| crystal | space group | case | experiment | functional | remark | result |
|---|---|---|---|---|---|---|
| LiMgSc6Zr4N12 | Fmm2 | spin-orbit: if heavy | - | phonons alone in r2SCAN, at 300 K | - | intrinsic (phonon-limited) resistivity ρ at room temperature 30.64 μΩ·cm; electron λ_mfp (300 K, r2SCAN, any SOC correction applied) 14.1 nm |
| Ga2Al3O8 | No. 12 | - | - | r²SCAN | - | largest site-resolved magnetic moment 0.17 μB; μ_0M 0.09 T; abs(P(E_F)) 100 %; FM stabilisation energy against the most favourable competing order 6 meV per magnetic atom |
| BPH4 | No. 19 | - | - | r2SCAN+rVV10 | - | D_calc 1.20 g/cm³; E_hull (compound itself excluded from the hull) 19 meV atom⁻¹; cohesive energy E_c 3.36 eV atom⁻¹ |
| antiperovskite Mn3CuN | No. 221 | - | - | r²SCAN | - | shear modulus μ 99 GPa; modulus of elasticity in tension 237 GPa |
| Sn4O7F | Imm2 | - | - | r²SCAN | - | smallest principal plasma frequency ħω_p 3.02 eV; second-highest principal plasma energy divided by the highest 0.94; solar-weighted absorptance of a planar surface 60 %; visible light transmittance of a film 10 nm thick 97 %; localised surface plasmon Q factor (−ε_1/ε_2) for 633 nm light 0.00; reflectivity R(λ = 633 nm) 2 % |
| FeGa2N3 | No. 36 | - | - | r²SCAN | - | lowest optical phonon frequency at Γ 120 cm⁻¹ |
| MgTiB4(001) | No. 47 | - | - | r²SCAN | - | E_vac − E_F 3.8 eV |
| LiTiRhSi | F-43m | temperature: 300 | - | r²SCAN | - | largest principal value of the r2SCAN BTE lattice thermal conductivity tensor at room temperature 20.97 W/m-K; κ_L (avg., isotopically pure, 300 K, r2SCAN-BTE) 21.38 W/m-K; four-phonon scattering rate of heat-carrying phonons normalized to their total rate at room temperature (Boltzmann equation, r2SCAN functional) 3.0 %; κ-weighted median phonon MFP (r2SCAN, BTE, 300 K) 50.0 nm; r2SCAN-BTE κ_l ∥ a at room temperature 20.97 W/m-K; component of the lattice thermal conductivity tensor along b at room temperature (DFT-r2SCAN, BTE) 20.97 W/m-K |
| Hf2Pt2InAs | No. 122 | gap: HSE06, wavelength: 365, period: 100, width: 30, height: 150 | - | an index that was given by hand | with an index that was given by hand | WGP transmittance T at λ = 365 nm 58 %; thin-film refractive index (n) at λ = 365 nm 4.02; Im(ñ) of the film at 365 nm 2.49 |
| CuMn2P2N5 | No. 36 | - | - | harmonic phonons (r2SCAN+rVV10, with PBEsol+U's Born charges) | - | lowest optical phonon frequency ω_opt(Γ) in r2SCAN (< 0 if imaginary) 78 cm⁻¹; r2SCAN maximum zone-center phonon frequency without the nonanalytic correction 1059 cm⁻¹; lowest wavenumber of the cell-doubling phonons calculated with r2SCAN (negative if imaginary) 63 cm⁻¹; largest-magnitude imaginary frequency in the r2SCAN phonon spectrum (shown as negative, 0 if none) 0 cm⁻¹; maximum phonon frequency (r2SCAN) 1071 cm⁻¹; average phonon frequency (r2SCAN) 469 cm⁻¹ |
| BiP | No. 62 | - | - | HSE06+D3 | - | calculated band gap 0.0 eV |
| Sc3InO6 | No. 54 | - | - | r²SCAN | - | volume per atom 12 Å³/atom |
| Ca10V6O25 | No. 174 | - | - | r2SCAN+U, harmonic | - | minimum Γ-point optical phonon frequency using r2SCAN with a Hubbard U correction (imaginary modes negative) -19 cm⁻¹; ω_max(Γ) (r2SCAN+U, no LO-TO splitting) 956 cm⁻¹; wavenumber of the softest cell-doubling mode from r²SCAN+U (negative when imaginary) 33 cm⁻¹; imaginary soft-mode frequency from r2SCAN with a Hubbard U correction (most negative value, 0 if none) -19 cm⁻¹; highest r2SCAN+U phonon frequency 956 cm⁻¹ |
| La3InO6(221) | No. 36 | - | - | r²SCAN | - | surface energy per unit area 0.9 J m⁻² |
| LiPt2Ag2 | No. 166 | - | - | rev-vdW-DF2 | - | volume per atom 15 Å³/atom |
| InBi3 | R-3m | - | - | r2SCAN+rVV10 | - | D_calc 9.47 g/cm³; E_hull (compound itself excluded from the hull) 63 meV atom⁻¹; cohesive energy E_c 2.53 eV atom⁻¹; D(E_F) 0.51 per eV per atom |
| NdB2C | No. 166 | - | - | r²SCAN | - | logarithmic moment ω_log of the Eliashberg spectral function at the r2SCAN level 38.5 meV; intrinsic London penetration depth calculated with r²SCAN 64 nm; clean-limit coherence length (r2SCAN) 72 nm; relative spread of the superconducting gap Δ_k across the Fermi surface in r2SCAN 22 %; electron–phonon coupling constant times mean square phonon energy in r2SCAN 2099 meV² |
| BeSi7B55As7 | No. 1 | - | - | r2SCAN+rVV10 | - | bulk modulus 179 GPa |
| Ti8N7 | No. 123 | - | - | r²SCAN | the magnetic order is undecided | net spin moment 0.0 μB/atom |
| NaLuMg6S8 | No. 160 | - | - | Boltzmann equation in r2SCAN | - | relative coherence contribution to the lattice thermal conductivity at room temperature (BTE, r2SCAN) 3.01 %; r2SCAN anisotropy ratio (max/min) of the lattice thermal conductivity κ_L at room temperature 5.9; lowest directional κ_L at room temperature (r2SCAN) 1.86 W/m-K; r2SCAN average phonon linewidth-to-frequency ratio at room temperature 1.2 %; κ_l,avg (300 K, phonon BTE, r2SCAN) 7.96 W/m-K |
| Cu2O | No. 12 | - | Cu2O (cuprite, simple cubic, Pn-3m): bulk modulus = 112 GPa (quoted earlier experiment) | r2SCAN+U | - | bulk modulus 89 GPa |
| ordered Ge0.5Si0.5 | No. 62 | - | - | HSE06 | - | minimum vertical separation between the two lowest conduction bands near the CBM (HSE06, up to 5 eV) 0.00 eV |
| NaAg3NiPdO6 | No. 161 | temperature: 600, bands: hse06, carriers: electrons, doping: 19 | - | AMSET without the carriers' screening of phonons (r2SCAN's bands fitted to HSE06's, with spin-orbit coupling) | - | n-type Seebeck coefficient S (10¹⁹ cm⁻³, 600 K, AMSET) -520 μV K⁻¹; AMSET-calculated best-axis power factor (PF) at 600 K, maximized over electron concentration 64.9 μW/(cm K²); n-type power factor anisotropy at 600 K (AMSET, best-axis peak over worst-axis value at the same doping) 4.9 |
| CuZn2Au3Si2Te8 | No. 81 | - | - | HSE06 | - | calculated band gap 0.9 eV |
| alpha-Zr5Si4(101) | - | - | - | r²SCAN | - | E_vac − E_F 4.4 eV |
| TiAl3-type TaPd3 | - | - | volume = 15.01 Å³/atom (diffraction) | r²SCAN | - | volume per atom 15 Å³/atom |
| SiO2 | No. 81 | - | SiO2 (P3221): volume = 12.54 Å³/atom (diffraction) | PBEsol | - | volume per atom 20 Å³/atom |
| VP2O7 | No. 43 | - | - | r2SCAN+U | - | net spin moment 0.0 μB/atom |
| Be3TeSe2 | No. 44 | - | - | DD-RSH-CAM with spin-orbit coupling | - | calculated minimum direct energy gap less the fundamental gap with the dielectric-dependent range-separated hybrid DD-RSH-CAM 0.16 eV |
| BeCdSi2P4 | No. 82 | - | - | derived from AMSET without the carriers' screening of phonons (r2SCAN's bands fitted to HSE06's, with spin-orbit coupling), and from the phonons' Boltzmann equation (r2SCAN) | - | ZT_max (n-type, T = 600 K, κ_ph scaled from 300 K) 0.23 |
| W3O6(P2O7) | No. 38 | - | - | r2SCAN+rVV10, from the Fermi surface | - | mean intraband plasma frequency 2.69 eV |
| ordered Ge0.75Si0.25S2 | No. 111 | - | - | r2SCAN+rVV10 | - | bulk modulus 35 GPa |